DFT results

We ran PBE on orthorhombic Pb₃HgSeTe₃ (No. 38) and found that its cell volume per atom is 34.7 Å3/atom.
We ran PET-MAD-S 1.6+D3(BJ) (machine-learned potential) on CdHgSTe (P3m1) and found that its cell volume per atom is 29.9 Å3/atom.
When trigonal GeSiCSn (No. 156) is calculated with PET-OMat-S (machine-learned potential), the cell volume per atom is 19.0 Å3/atom.
We ran MACE-MPA-0 (machine-learned potential) on α-quartz SiO₂ (No. 152) and found that its cell volume per atom is 13.4 Å3/atom. In the lab, it shows a volume of 12.56 Å³/atom (298 K, diffraction).
We ran r2SCAN on monoclinic Hf₂MoWO₁₀ (No. 8) and found that its cell volume per atom is 13.5 Å3/atom.
When hexagonal HfB₂ is calculated with r2SCAN, the cell volume per atom is 9.9 Å3/atom. Experimentally, it has a volume of 9.90 Å³/atom (diffraction).
We ran PBE on orthorhombic MoMn (No. 65) and found that its cell volume per atom is 13.8 Å3/atom.
We ran r2SCAN on monoclinic Si (No. 12) and found that its cell volume per atom is 20.9 Å3/atom. Measurements on Si (Fd-3m) find a volume of 20.02 Å³/atom (298 K, diffraction).